Task: estimate the PBE result for B2CrMo (I41md).
Answer: ΔHf -0.5 eV per atom

Task: estimate the MACE-MPA-0 (machine-learned potential) result for ordered RuGe0.25Sn0.75 (R3).
Answer: ΔHf -0.1 eV per atom

Task: estimate the MS2 result for a freestanding sheet of 2H-S2Ta (1L) (remark: doubtful: it includes the strain energy of another functional's geometry).
Answer: ΔHf -1.1 eV per atom

Task: estimate the MACE-MPA-0+D3(BJ) (machine-learned potential) result for HfSSe (P3m1).
Answer: ΔHf -1.5 eV per atom

Task: estimate the PET-MAD-S 1.6+D3(BJ) (machine-learned potential) result for AlGa3In4N8 (Pm).
Answer: ΔHf -0.5 eV per atom

Q: What does RPBE give for ε-Ti2N (P42/mnm) (remark: doubtful: it includes the strain energy of another functional's geometry)?
A: The ΔHf is -1.2 eV per atom.
Experimentally, Ti2N (P42/mnm) has a formation enthalpy of -397.4 kJ/mol (handbook value quoted as experimental).

Q: What does PET-OMAD-S (machine-learned potential) give for KNaPb7 (P3m1) (remark: doubtful: it relaxed to a cell whose proportions differ from the given one's by over 8%)?
A: The ΔHf is -0.1 eV per atom.

Task: estimate the LDA result for NiPtSi2 (Pmc21).
Answer: ΔHf -0.7 eV per atom

Q: What does LDA give for HfSTe (P3m1) (remark: doubtful: it includes the strain energy of another functional's geometry)?
A: The ΔHf is -1.2 eV per atom.

Q: What does MACE-MPA-0 (machine-learned potential) give for Hf2SnSiO8 (I-4m2)?
A: The ΔHf is -2.9 eV per atom.

Q: What does PET-OMat-S (machine-learned potential) give for CNbTa (P3m1)?
A: The ΔHf is -0.6 eV per atom.

Q: What does PET-OMAD-S (machine-learned potential) give for a freestanding sheet of alpha-GeSe (1L) (remark: doubtful: it includes the strain energy of another functional's geometry)?
A: The ΔHf is -0.2 eV per atom.

Task: estimate the LDA result for 1T-HfSe2 (P-3m1).
Answer: ΔHf -1.3 eV per atom

Q: What does r2SCAN give for ordered Ta0.25Nb0.75C (Pm-3m)?
A: The ΔHf is -0.7 eV per atom.

Q: What does PET-OMat-S (machine-learned potential) give for ordered PtGe0.5Si0.5 (Pmc21)?
A: The ΔHf is -0.5 eV per atom.

Task: estimate the SevenNet-l3i5+D3(BJ) (machine-learned potential) result for beta-MgCl2 (P-3m1).
Answer: ΔHf -2.0 eV per atom
When MgCl2 (R-3m) is measured, the formation enthalpy is -641.7 kJ/mol, or -2.217 eV/atom (298 K, reviewed thermochemical data).

Q: What does PBE give for BiCsF6 (R-3)?
A: The ΔHf is -2.2 eV per atom.

Q: What does PBE+D3(BJ) give for Cl3Lu (C2/m)?
A: The ΔHf is -2.4 eV per atom.
Measurements on it find a formation enthalpy of -227.8 kcal/mol (298 K, solution calorimetry).

Task: estimate the PET-MAD-S 1.6 (machine-learned potential) result for a freestanding sheet of NbS8TaW2.
Answer: ΔHf -1.1 eV per atom

Q: What does PBE+D3(BJ) give for TiSn3S7Se (Cm)?
A: The ΔHf is -0.7 eV per atom.

Task: estimate the AM05 result for MgCdHf2Re4Fe4 (P1) (remark: doubtful: it includes the strain energy of another functional's geometry).
Answer: ΔHf 0.0 eV per atom

Q: What does PBE give for defect chalcopyrite Ga2Te4Zn?
A: The ΔHf is -0.4 eV per atom.

Task: estimate the rev-vdW-DF2 result for CrS4Ti (P2/m).
Answer: ΔHf -1.1 eV per atom

Task: estimate the PET-OMat-S (machine-learned potential) result for a freestanding sheet of BiSb3Se2Te4 (Cm) (1L) (remark: doubtful: it includes the strain energy of another functional's geometry).
Answer: ΔHf -0.2 eV per atom